Simulation summary

Calculations on ScIn2N3 (I4/mmm) with DFT-r2SCAN yield a formation energy of -0.6 eV/atom.
With r²SCAN+rVV10, we obtain for Pt4CuSb3 (R-3m) (without spin polarization) a formation energy of -0.3 eV/atom.
Calculations on CoRhBi (I-4m2) with r²SCAN+rVV10 yield a volume of 18 Å³/atom.
With DFT-r2SCAN, we obtain for Ga3Ge2 (Cmce) a density of 5.74 g/cm³, an energy above competing phases of 67 meV/atom, a cohesive energy of 3.19 eV/atom and a states at Fermi level of 0.13 per eV per atom.
With DFT-r2SCAN, we obtain for LaInGa2O6 (P212121) a net magnetic moment of 0.0 μB/atom.
With DFT-r2SCAN, we obtain for the Hf4Ir3Cu(012) surface (Pm) a surface energy of 1.9 J/m2.
With DFT-r2SCAN, we obtain for Nd2Co3Ga (R-3m) a density of 8.33 g/cm³ and a states at Fermi level of 0.651 per eV per atom.
With DFT-r2SCAN, we obtain for Sr2Y2CP2 (C2/m) a formation energy of -1.1 eV/atom.
Calculations on LaTiSbS6 (Pnma) with r²SCAN+rVV10 yield a formation energy of -1.2 eV/atom.
Calculations on Zn2BeO3 (Cc) with DFT-r2SCAN yield a formation energy of -2.0 eV/atom.
With r²SCAN+rVV10, we obtain for Y2TiSnO6 (P21/m) a calculated least direct gap of 1.52 eV.
With r²SCAN+rVV10, we obtain for CaMg3Te4 (R-3m) a mass that the first step gives off as Te of 61.4 %.
Calculations on TaMn (R-3m) with DFT-r2SCAN yield a net magnetic moment of 0.0 μB/atom.
Calculations on Sc2VON2 (P3m1) with the RPA on formation and cohesion (on r²SCAN's orbitals) yield a formation energy by the RPA of -2.12 eV per atom.
Calculations on SrSc2O2 (I4/mmm) with DFT-r2SCAN (remark: the magnetic order is undecided) yield a largest atomic moment of 0.28 μB, a magnetisation of 0.04 T and a size of the spin polarisation at Fermi level of 2 %.
Calculations on the (310) surface of KTlHg2Te4 (I-42m) with r²SCAN+rVV10 (remark: perhaps lowered by a distortion) yield a surface energy of 0.2 J/m2.
Calculations on GaSiAsO5 (P1) with r²SCAN+rVV10 yield a volume of 13 Å³/atom.
Calculations on NbP2Se7 (Cmce) with r²SCAN+rVV10 yield a volume of 26 Å³/atom.
Calculations on MgRu3Sb3 (P1) with r²SCAN+rVV10 yield a net magnetic moment of 0.0 μB/atom.
With DFT-HSE06, we obtain for diantimony pentoxide (Sb2O5) (C2/c) a calculated band gap of 2.4 eV. As measured, Sb2O5 (phase not stated) has a band gap of 3.0 eV (anodic passive film on the metal).
With DFT-r2SCAN, we obtain for MnCo3B4 (Pm) a net magnetic moment of 0.3 μB/atom. Measurements on Co0.75Mn0.25B (alloy, Pnma) find a saturation moment per atom of 0.2646 μB (VSM).
Calculations on Zr3Cu5 (C2) (without spin polarization) with DFT-r2SCAN yield a formation energy of -0.1 eV/atom.
With r²SCAN+U, we obtain for CrMo2O6 (P21/c) a bulk modulus of 212 GPa.
Calculations on TaFe2As3 (C2/m) with r²SCAN+rVV10 yield a calculated band gap of 0.0 eV.
With r²SCAN+U, we obtain for AgCrVO4 (Pmma) (remark: the magnetic order is undecided) a magnetisation of 0.57 T.
With the RPA on the spins' coupling (on r²SCAN+U's orbitals), we obtain for AgMo3O6(PO4)2 (P21/m) (remark: too small to rank the orders) a lead of parallel spins by the RPA of -1 meV per magnetic atom.
With r²SCAN+rVV10, we obtain for Bi2Po2Te (R3m) a volume of 36 Å³/atom.
Calculations on CuC (P6/mmm) with r²SCAN+rVV10 yield a calculated band gap of 0.0 eV.
With r²SCAN+rVV10, we obtain for CoScVS4 (C2/m) a density of 3.77 g/cm³, an energy above competing phases of 59 meV/atom and a cohesive energy of 5.11 eV/atom.
Calculations on silicon sesquioxide (Si2O3) (R-3c) with DFT-r2SCAN yield a net magnetic moment of 0.0 μB/atom.
Calculations on NiFe3O5F (P21) with r²SCAN+U yield a calculated least direct gap of 2.45 eV.
Calculations on Cu2GeTeSe2 (Imm2) with HSE06 with spin-orbit coupling yield a calculated band gap of 0.4 eV.